We ran PET-MAD-S 1.6 (machine-learned potential) on Al<sub>2</sub>NP (P4/mmm) and found that its bulk modulus B is 162 GPa.

We ran PET-OMAD-S (machine-learned potential) on NbW<sub>3</sub> (P2/m) and found that its bulk modulus B is 258 GPa.

When a sheet of TiSSe is calculated with PBE (remark: doubtful), the workfunction is 5.5 eV.

When NaLaSn<sub>2</sub>O<sub>6</sub> (Fm-3m) is calculated with WC, the calculated energy gap is 1.2 eV.

We ran HSE06 on lanthanum orthotantalate (LaTaO<sub>4</sub>) (P-4m2) and found that its calculated energy gap is 3.5 eV.

When ReNbMo2S8 (P-6m2) is calculated with PBE+D3(BJ), the N(E) within ~0.4 eV of E<sub>F</sub> is 0.397 states/eV per atom, the spin polarization near the Fermi level is 8.90 % and the largest local spin magnetic moment μ<sub>spin</sub> is 0.333 Bohr magnetons.

When HfTi<sub>2</sub>VS<sub>8</sub> (Pmmm) (+2% equibiaxial strain in (100)) is calculated with PBE, the a-axis lattice constant is 3.401 Å, the unit-cell edge length b is 8.530 Å, the cell length c is 8.573 Å, the crystallographic density D<sub>x</sub> is 3.884 g cm⁻³, the average nearest-neighbor distance ⟨d<sub>NN</sub>⟩ is 2.395 Å and the d<sub>min</sub>(Ti–first shell) is 2.365 Å.

When HfGeSi<sub>2</sub>O<sub>8</sub> (I-4m2) is calculated with SevenNet-0+D3(BJ) (machine-learned potential), the lowest optical phonon frequency at Γ (imaginary shown as negative) is -111.4 cm^-1.

We ran PBE+D3 on PbGeC<sub>2</sub> (P-4m2) (+1% [110] uniaxial strain) and found that its strain energy E<sub>s</sub> is 0.813 meV/atom and its uniaxial tensile stress (negative in compression) is 1.748 GPa.

When Ga<sub>2</sub>PAs (Ima2) is calculated with vdW-DF-cx (remark: doubtful: it includes the strain energy of another functional's geometry), the relative energy E<sub>rel</sub> (reference: P-4m2 ordering) is 0.851 meV/atom.

When TaW<sub>3</sub>S<sub>7</sub>Te (Cm) is calculated with r2SCAN+D3(BJ), the a-axis lattice constant is 25.82 Å, the unit-cell edge length b is 3.255 Å, the cell length c is 5.628 Å, the crystallographic density D<sub>x</sub> is 7.801 g cm⁻³, the average nearest-neighbor distance ⟨d<sub>NN</sub>⟩ is 2.437 Å and the conventional unit cell angle β is 102.5 deg.

We ran LDA on Pt<sub>2</sub>SSe<sub>3</sub> (P-3m1) (P-3m1 atomic arrangement with 25% mixed pairs) (remark: doubtful: it includes the strain energy of another functional's geometry) and found that its ΔE<sub>f</sub> is -0.4 eV per atom.

We ran PET-OMAD-S+D3(BJ) (machine-learned potential) on Si<sub>2</sub>GeN<sub>4</sub> (P2<sub>1</sub>/m) (-1% [010] uniaxial strain) and found that its average volume per atom is 11 Å³ per atom.

When Sc<sub>2</sub>GaAlSe<sub>6</sub> (R3) is calculated with MACE-MPA-0 (machine-learned potential), the elastic constant C<sub>44</sub> is 22.96 GPa, the Voigt-Reuss-Hill Poisson ratio ν<sub>VRH</sub> is 0.263, the isotropic aggregate V<sub>P</sub> is 4.223 km/s, the transverse sound velocity v<sub>t</sub> of the polycrystalline aggregate is 2.395 km/s and the elastic Debye temperature θ<sub>D</sub> is 276.3 K.

We ran PBEsol on wurtzite gallium monoarsenide (P6<sub>3</sub>mc) and found that its Voigt–Reuss–Hill shear modulus is 41.04 GPa, its VRH Young's modulus is 103.1 GPa and its energy relative to zinc blende is 11.19 meV/atom. Experiment gives GaAs (F-43m) a shear modulus of 46.6 GPa and a Young's modulus of 116 GPa.

We ran r2SCAN on cubic aluminium arsenide (-3% equibiaxial strain in (001)) and found that its crystallographic density D<sub>x</sub> is 3.827 g cm⁻³, its average nearest-neighbor distance ⟨d<sub>NN</sub>⟩ is 2.432 Å, its d<sub>min</sub>(Al–first shell) is 2.432 Å, its maximum distance from Al to its first-shell neighbors is 2.432 Å and its perpendicular strain ε<sub>⊥</sub> along the (001) normal is 2.772 %. In experiments on unstrained AlAs (zincblende, F-43m), the density is 3.7 g/cm³ (298 K).